MgIn5Sn in No. 123 by r2SCAN -> 5s orbital population per In atom (occupied states) 1.3, centroid of the occupied In 5s PDOS (E_F = 0) -4.97 eV, 5p orbital population per In atom (occupied states) 2.0, centroid of the occupied In 5p PDOS (E_F = 0) -3.43 eV, 5s orbital population per Sn atom (occupied states) 1.5, centroid of the occupied Sn 5s PDOS (E_F = 0) -6.63 eV
Y5Cu4Al in No. 123 by r2SCAN -> interband part of Im ε(ω) at a photon energy of 0.5 eV 85, interband part of Im ε(ω) at a photon energy of 0.75 eV 49, interband part of Im ε(ω) at a photon energy of 1 eV 25, interband part of Im ε(ω) at a photon energy of 1.25 eV 17, interband part of Im ε(ω) at a photon energy of 1.5 eV 12, interband part of Im ε(ω) at a photon energy of 2 eV 13
hexagonal La2O3 by r2SCAN -> in-plane electron effective mass m*_ab 2.1 m_0, electron effective mass along [001] 1.2 m_0
V2Rh3Pt4 in No. 12 by r2SCAN -> Drude plasma frequency 3.24 eV, r.m.s. Fermi speed 2.53 ×10⁵ m/s, ρλ 13.4 ×10⁻¹⁶ Ω m², minimum plasma frequency 3.01 eV, maximum plasma frequency 3.47 eV, resistivity–mean free path product along the best axis 12.1 ×10⁻¹⁶ Ω m²
C12H8Ag2N8O6 in C2/c by r2SCAN+rVV10 -> electron effective mass along an axis tilted 10 degrees from [101] 1.5 m_0, electron effective mass along an axis tilted 6 degrees from [10−1] 7.3 m_0
KFe2Se3 in No. 63 by r2SCAN -> electron effective mass along [001] 3.9 m_0, m_e*[010] 5.3 m_0, electron effective mass along [100] 5.6 m_0
Rh2Ga9 in No. 14 by r2SCAN -> volume per atom 16.3 A^3/atom [measured: Rh2Ga9 (Pc): volume 16.40 Å³/atom (diffraction)]
TiS2 in No. 87 by r2SCAN (remark: elastically unstable) -> elastic tensor component C16 -10.4 GPa